| compound | space group | system | theory | result | experimental value |
|---|---|---|---|---|---|
| MoSi2-type Ti2Pd | - | - | DFT-LDA | volume 15.1 Å³/atom | volume 16.00 Å³/atom (diffraction) |
| manganese telluride | Cmc21 | uniaxial strain ∥ [100]: +0.8% | HSE06 hybrid DFT | highest zone-centre vibration of the computed cell 188.3 cm⁻¹; largest spin moment on one atom 4.619 μB; energy relative to the unstrained cell 0.233 meV/atom; uniaxial stress, positive in tension 0.288 GPa | unstrained MnTe (P63/mmc): ordered moment 4.62 μB (single crystal, for Mn, 2 K, single-crystal neutron diffraction) |